formula & symmetry & system & experiment & method & V/N [Å³/atom] \\
\hline
Fe3PdN & Pm-3m & - & - & DFT-PBEsol & 11 \\
SnSi$_{4}$O$_{9}$ & C2, no. 5 & - & - & DFT-HSE06 & 11 \\
C$_{5}$Sn$_{3}$ & R3m, no. 160 & - & - & SevenNet-l3i5 (machine-learned potential) & 14 \\
Au$_{3}$Ni intermetallic & P6$_{3}$/mmc, no. 194 & - & - & DFT-r2SCAN & 16 \\
ordered SrS$_{0.2}$Se$_{0.8}$ & I4/mmm, no. 139 & - & - & DFT-r2SCAN & 30 \\
Ga$_{2}$TeS$_{4}$ & C2/m, no. 12 & - & - & rVV10 & 24 \\
Ti2Cr & Cmcm & -1% biaxial strain in the (001) plane & - & DFT-HSE06 & 15 \\
Be$_{2}$CdS$_{2}$Se & Cmc2$_{1}$, no. 36 & - & - & DFT-r2SCAN & 18 \\
KGeSb & P3m1, no. 156 & - & - & DFT-r2SCAN & 32 \\
LaSc$_{4}$P$_{4}$As & Imm2, no. 44 & - & - & SevenNet-l3i5 (machine-learned potential) & 21 \\
AgGa3As2Se2 & P-4m2 & - & - & DFT (LDA) & 23 \\
ordered Cd$_{0.25}$Zn$_{0.75}$Se & R3m, no. 160 & -2.4% isotropic strain within the (11-20) plane & - & Stillinger-Weber (force field) & 23 \\
MgSc$_{2}$Au intermetallic & P4/mmm, no. 123 & - & - & DFT (LDA) & 20 \\
AlAsO$_{4}$ & Cmmm, no. 65 & - & AlAsO4 (P3121): volume 13.63 Å³/atom (293 K, diffraction) & DFT (LDA) & 9 \\
HfNbMn$_{2}$ intermetallic & P4/mmm, no. 123 & - & - & r2SCAN+rVV10 & 15 \\
FePdPt$_{2}$ intermetallic & P4/mmm, no. 123 & - & - & DFT-HSE06 & 15 \\
CoGe2 & Fm-3m & - & - & DFT-PBEsol & 15 \\
zincblende InN & - & pressure: 2.5 GPa & InN (P63mc) at ambient pressure: volume 15.39 Å³/atom (diffraction) & PET-OMat-S (machine-learned potential) & 16 \\
AgCuIn intermetallic & I4mm, no. 107 & - & - & optB86b-vdW & 17 \\
lead tin selenide Pb$_{3}$SnSe$_{4}$ & C2/m, no. 12 & - & - & HISS & 29 \\
CaAl intermetallic & Cmcm, no. 63 & - & - & PET-MAD-S 1.6 (machine-learned potential) & 27 \\
NaLaGeO4 & P4/nmm & - & - & DFT-PBEsol & 13 \\
B$_{3}$N$_{2}$As & P3m1, no. 156 & pressure: 2 GPa & - & DFT-PBEsol & 8 \\
ZnAl2O4 & Cmcm & - & ZnAl2O4 (Fd-3m): volume 9.44 Å³/atom (diffraction) & r2SCAN+D3(BJ)-ATM & 9 \\
francium titanium chloride Fr$_{2}$TiCl$_{6}$ & Fm-3m, no. 225 & - & - & r2SCAN+D3(BJ) & 31 \\
molybdenum vanadium silicide Mo$_{2}$VSi$_{6}$ & C222, no. 21 & - & - & DFT-r2SCAN & 13 \\
Pb$_{2}$CGe & P-4m2, no. 115 & - & - & DFT-r2SCAN & 25 \\
YPbO$_{2}$Cl & I4mm, no. 107 & - & - & DFT-PBEsol & 19 \\
TiTa$_{2}$Mo intermetallic & F-43m, no. 216 & - & - & DFT-r2SCAN & 17 \\
YTi$_{2}$Al$_{9}$ intermetallic & P-3m1, no. 164 & - & - & PET-OMAD-S (machine-learned potential) & 17 \\
sodium yttrium scandium sulfide Na$_{2}$YScS$_{4}$ & P2/m, no. 10 & - & - & optPBE-vdW & 22 \\
magnesium yttrium nitride MgY$_{3}$N & Pm-3m, no. 221 & -1.5% isotropic strain within the (001) plane & - & DFT-PBEsol & 22 \\